Calculated properties

## KNaH2S2 in Pm, -1.5% biaxial strain in the (001) plane, other dimensions held
PBE results
static dielectric constant: 12.3

## t-ZrO₂
B3LYP results
calculated smallest direct gap: 6.185 eV
measured: ZrO2 (tetragonal, P42/nmc): smallest direct gap 5.87 eV (film, nanostructure, 5 nm layers in Al2O3 nanolaminate, Al2O3 absorption subtracted, optical transmission and reflection)

## MnCo₆Pt in P4/mmm, +1.5% isotropic strain within the (100) plane
PBEsol results
net magnetic moment: 1.32 μB per atom

## Ti8Si5Ge3 in P2/m, +4.5% biaxial strain in the (001) plane
PBEsol results
volume: 15.3 Å³ per atom

## TiSi in Cmmm
PBE results
lattice constant a: 3.641 Å
lattice constant b: 4.220 Å
lattice constant c: 3.802 Å
density: 4.318 g/cm³
mean distance to the nearest neighbour: 2.632 Å
measured: TiSi (orthorhombic, Pnma): density 4.34 g/cm³ (printed as specific gravity)

## TiPdNi₂Si₄ in Pm, -2% isotropic strain within the (001) plane
LDA results
longest distance from Ti to its first shell of neighbours: 2.895 Å
strain normal to the (001) plane: 2.515 %

## Mg₃As₂ in Pn-3m
r²SCAN results
remark: without LO-TO splitting
highest zone-center phonon frequency: 367 cm⁻¹

## CdMg3S4 in P4mm
SevenNet-l3i5 (machine-learned potential) results
remark: doubtful: it includes the strain energy of another functional's geometry
formation energy: -0.86 eV per atom

## SnS₂ in I-42d
PBE+D3(BJ) results
shear modulus (Hill average): 12.20 GPa
Young's modulus (Hill average): 30.46 GPa
energy relative to the Fd-3m structure: 113.9 meV/atom

## ordered Cd₀.₅Zn₀.₅S in P-4m2
r²SCAN results
remark: without LO-TO splitting
highest zone-center phonon frequency: 308 cm⁻¹

## BAlSb₂ in R3m
PBE results
volume: 24.2 Å³ per atom

## ordered GeS₀.₂₅Se₀.₅Te₀.₂₅ in Pm, -1% isotropic strain within the (001) plane
GW (G₀W₀@PBE) results
calculated smallest direct gap: 0.911 eV

## NbO₂, isolated sheet, uniaxially strained by +1.6% along a shortest lattice vector, transverse dimensions unchanged
rev-vdW-DF2 results
remark: doubtful: the cells may differ in a second way, such as a distortion that only some of them made, so their differences needn't come from the stated change
density of states within about 0.2 eV of the Fermi level: 0.664 states/eV per atom
energy relative to the unstrained cell: 2.698 meV/atom
uniaxial stress, positive in tension: 2.795 N/m

## ScBAs2 in Cm
PBE results
shortest distance from Sc to its first shell of neighbours: 2.524 Å
longest distance from Sc to its first shell of neighbours: 3.452 Å

## cubic SrTiO₃, +1.5% biaxial strain parallel to (111), zero out-of-plane strain
GW (G₀W₀@PBE) results
calculated band gap: 3.15 eV
measured: unstrained SrTiO3 (Pm-3m): band gap 3.2 eV (powder, photoelectrochemical photocurrent spectrum)

## ordered AlP₀.₆As₀.₄ in I-4m2
GFN1-xTB (tight binding) results
bulk modulus: 69 GPa